First-principles data

[PBEsol] orthorhombic WTi3O8 (space group Cmmm, no. 65), neutral O-site vacancy (V_O) (site 3 of 3), 24-atom cell, from the pure elements: defect formation energy = 5.71 eV
[HSE06] vacancy-ordered double perovskite rubidium hexabromostannate(1 1 1) surface (space group Fm-3m, no. 225), 6.4 Å film: theoretical smallest direct gap = 2.775 eV
[PBEsol] ZnCd3Se4O12 (space group P-1): volume = 13.0 Å³ per atom
[r2SCAN] α-cristobalite-like CO2 (space group P41212): energy of formation = -0.91 eV per atom
[LDA] Fe (space group Fm-3m) (remark: doubtful): density of states within about 0.2 eV of the Fermi level = 1.568 states/eV per atom, mean Fermi velocity = 3.887 10⁵ m/s
[LDA] 1T-vanadium disulfide, atomically thin sheet, 1 layer: cleavage energy = 0.35 J/m²
[r2SCAN] tetragonal indium antimonide (space group P4/mmm, no. 123) (remark: doubtful: the cell and its end members may not have kept one structure): energy of mixing from In and Sb in the I4/mmm structure = -57.31 meV/atom
[HSE06@PBE] monoclinic BiSb3Se4Te2 (space group Pm, no. 6), atomically thin sheet, 1 layer: electron affinity = 4.42 eV
[r2SCAN+rVV10] orthorhombic HfTiGe2Si2 (space group F222, no. 22): volume = 15.8 Å³ per atom
[PBEsol] TaW3 (space group Cmmm), (010) surface, 4.5 Å film: theoretical band gap = 0.00 eV
[PET-OMat-S+D3(BJ) (machine-learned potential)] MgZnO2 (space group P3m1), neutral H interstitial, 36-atom cell, from the pure elements: defect formation energy = 1.50 eV
[LDA] tetragonal ordered Sn0.5Ge0.5O2(1 1 0) surface (space group I4_1md, no. 109), 9.2 Å film: ionization potential = 8.35 eV
[PBEsol] HFeSe2 (space group Pnma), (100) surface, 11.9 Å film (remark: doubtful): work function = 4.96 eV
[PET-OMat-S (machine-learned potential)] trigonal ordered Sn0.25Si0.75C(11-20) surface (space group P3m1, no. 156), 4.8 Å film: surface energy = 2.12 J/m²
[PBE] ordered Sn0.5Si0.5O2, (010) slab, about 10 Å thick ({110} on the underlying tetragonal axes), with S for the outermost O: work function = 5.50 eV
[HSE06] tetragonal ordered Sc0.5In0.5N(1 1 0) surface (space group P4/mmm, no. 123), 4.5 Å film: theoretical smallest direct gap = 1.578 eV
[PBEsol] triclinic Si6C5Ge (space group P1, no. 1), Ge-site Sb (Sb_Ge), 1 in 4: density of states within about 0.4 eV of the Fermi level = 0.099 states/eV per atom
[r2SCAN+rVV10] 3R-tungsten disulfide (space group R3m, no. 160), atomically thin sheet, 1 layer: electron affinity = 3.83 eV
[PBEsol] rhombohedral SrYTiB2O7 (space group R3, no. 146): net moment = 0.08 μB per atom
[LDA] Hf3ZrSn4Te16, atomically thin sheet: density of states within about 0.4 eV of the Fermi level = 0.407 states/eV per atom, energy of mixing from ZrSnTe4 and HfSnTe4 as such sheets = -0.066 meV/atom
[SCAN] Ge2SSe (space group Pmc21), sheet, 1 layer: ionization potential = 4.79 eV [experimental value: Ge2SSe (alloy, Pnma): ionisation energy = 5.6 eV (XPS)]
[PBEsol] orthorhombic TiTaSi4 (space group F222, no. 22), Si-site Ni (Ni_Si) (14-fold site), 1 in 24: substitution energy = 0.84 eV
[HSEsol] Al2CS (space group R3m), (11-20) surface, 3.5 Å film: theoretical smallest direct gap = 2.693 eV
[r2SCAN+rVV10] orthorhombic chromium sulfide bromide (space group Pmmn, no. 59): lattice constant a = 3.528 Å, lattice constant b = 4.744 Å, lattice constant c = 7.963 Å [experimental value: a = 3.511, b = 4.746, c = 7.916 Å (orthorhombic layered, 10 K, quoted from earlier measurement, on the paper's own axes)]
[LDA+U] NaAgTiWO6 (space group R3) (remark: doubtful): hole mass (harmonic mean over directions) = 2.052 m_e, energy of mixing from Na2TiWO6 and Ag2TiWO6 in the R3 structure = -0.433 meV/atom
[PBE] orthorhombic MnVO4(1 0 0) surface (space group Pmn2_1, no. 31), 8.6 Å film: ionization potential = 5.68 eV
[r2SCAN+rVV10] monoclinic TaVO5(0 1 0) surface (space group P2_1/m, no. 11), 7.5 Å film (remark: doubtful: it includes the strain energy of another functional's geometry): surface energy = 0.79 J/m²
[PBE] rhombohedral barium titanate, neutral Ba-site vacancy (V_Ba), under +1.2% of biaxial strain in the (0001) plane, 35-atom cell, from the pure elements: defect formation energy = 8.74 eV
[rev-vdW-DF2] rhombohedral copper gallium oxide (space group R3m, no. 160): density of states within about 0.2 eV of the Fermi level = 0.378 states/eV per atom
[bond-order (force field)] wurtzite gallium arsenide(10-10) surface, 10.5 Å film: surface energy = 0.94 J/m² [experimental value: GaAs (zinc-blende, F-43m): surface energy = 0.86 J/m² ((110) face)]
[PBE] rhombohedral PbCdSSe(11-20) surface (space group R3m, no. 160), 10.6 Å film: electron affinity = 3.58 eV
[RPBE] ferroelectric LiTaO3 (space group R3c), (11-20) surface, 7.7 Å film: ionization potential = 6.81 eV